Simulation summary

With HSEsol, we obtain for TlLaSe₂ (R-3m) a calculated E_gap of 1.96 eV.

With HSE06, we obtain for LiCaBi (Pnma) a calculated E_gap of 1.03 eV.

Calculations on RbAu4In6 (P-6m2) with PBE yield a formation enthalpy of -0.27 eV/atom.

Calculations on half-Heusler ZrRhBi with r²SCAN+rVV10 yield a calculated E_gap of 1.15 eV.

With HSE06, we obtain for NaIO3 (R3c) a calculated Eg^dir of 3.83 eV.

With r²SCAN+U, we obtain for Ag₃CoF₆ (C2/m) a maximum atomic magnetic moment μ_max of 3.11 Bohr magnetons.

Calculations on KHBPO₅ (P1) with r²SCAN yield a density of 2.66 g/cc, an energy above the lowest-energy combination of other phases of 10 meV/atom and a cohesive energy of 5.26 eV/atom.

Calculations on KLi₃TiO₄ (Fmm2) with r²SCANh yield a calculated Eg^dir of 5.88 eV, a density of 2.62 g/cc and an energy above the lowest-energy combination of other phases of 77 meV/atom.

Calculations on Sc₂RuCu (Fm-3m) with r²SCAN yield a formation enthalpy of -0.47 eV/atom.

With PBE, we obtain for YIrGe (P-6m2) an atomic volume of 19.9 Å³ per atom.

With HSE06, we obtain for Tl₃PaTe₄ (I-43m) a calculated Eg^dir of 0.79 eV.

Calculations on 3R-silver nickel oxide (R-3m) with r²SCAN yield an atomic volume of 11.3 Å³ per atom. Experiment gives it a volume of 11.45 Å³/atom (diffraction).

With HSE06, we obtain for CsRbNiAs2 (Cmcm) a calculated Eg^dir of 1.88 eV.

Calculations on CeOBr (P63/mmc) with r²SCAN+rVV10 yield a density of 6.09 g/cc, an energy above the lowest-energy combination of other phases of 151 meV/atom and a cohesive energy of 5.92 eV/atom.

With r²SCAN, we obtain for Li5Sn2 (R-3m) a density of 3.58 g/cc, an energy above the lowest-energy combination of other phases of 0 meV/atom, a cohesive energy of 2.49 eV/atom and an electronic density of states at the Fermi level N(EF) of 0.15 per eV per atom. Experimentally, it has a density of 3.56 g/cm³.

With r²SCAN+D4, we obtain for antimony tritelluride (P2₁/m) a density of 6.61 g/cc, an energy above the lowest-energy combination of other phases of 122 meV/atom and an electronic density of states at the Fermi level N(EF) of 0.42 per eV per atom. When Sb2Te3 (trigonal, R-3m) is measured, the density is 6.47 g/cm³.

With r²SCAN, we obtain for lithium cobaltate (P-1) a density of 5.10 g/cc, an energy above the lowest-energy combination of other phases of 90 meV/atom and a cohesive energy of 4.66 eV/atom. In the lab, LiCoO2 (R-3m) shows a density of 5.1 g/cm³.

With r²SCAN+rVV10, we obtain for Cd2AsBr2 (P21/c) a total magnetic moment per atom of 0.00 Bohr magnetons per atom.

Calculations on Ni₃Bi₂S₂ (R-3m) with r²SCAN yield an atomic volume of 22.3 Å³ per atom. Experimentally, Ni3Bi2S2 (C2/m) has a volume of 18.28 Å³/atom (diffraction).

Calculations on FeCl3 (Pnnm) with r²SCAN+U+rVV10 yield a calculated E_gap of 1.89 eV.

Calculations on NaCuTe (F-43m) with r²SCAN+rVV10 yield a total magnetic moment per atom of 0.00 Bohr magnetons per atom.

Calculations on RbLi2SrH5 (P4/mmm) with PBE yield a total magnetic moment per atom of 0.00 Bohr magnetons per atom.

Calculations on potassium azide (C2/m) with r²SCAN yield a total magnetic moment per atom of 0.00 Bohr magnetons per atom.

Calculations on K₂Sr₂W₃O₁₂ (C2) with r²SCAN yield a total magnetic moment per atom of 0.00 Bohr magnetons per atom.

Calculations on BaIn₂As₂ (R-3m) with r²SCAN yield a density of 5.65 g/cc, an energy above the lowest-energy combination of other phases of -14 meV/atom, a cohesive energy of 3.32 eV/atom and an electronic density of states at the Fermi level N(EF) of 0.00 per eV per atom.

Calculations on Li₃BSe₃ (P6₃/m) with PBE yield a formation enthalpy of -0.86 eV/atom.

Calculations on K₂WReO₆ (Fm-3m) with r²SCAN+U yield a calculated E_gap of 0.00 eV.

Calculations on CsRb₄AuAs₂ (R-3m) with HSE06 yield a calculated E_gap of 1.48 eV.

Calculations on Mn2TiO5 (P-1) with r²SCAN+U (remark: the magnetic order is undecided) yield a total magnetic moment per atom of 0.00 Bohr magnetons per atom.

With r²SCAN, we obtain for MnNiAs (F-43m) a total magnetic moment per atom of 1.34 Bohr magnetons per atom.

Calculations on Na2BaSnS4 (I-42m) with HSE06 yield a calculated Eg^dir of 3.65 eV. In the lab, Na2BaSnS4 (tetragonal, I-42d) shows a band gap of 3.27 eV (single crystal).

With r²SCAN+rVV10, we obtain for antimony(III) sulfide (Cm) a total magnetic moment per atom of 0.00 Bohr magnetons per atom.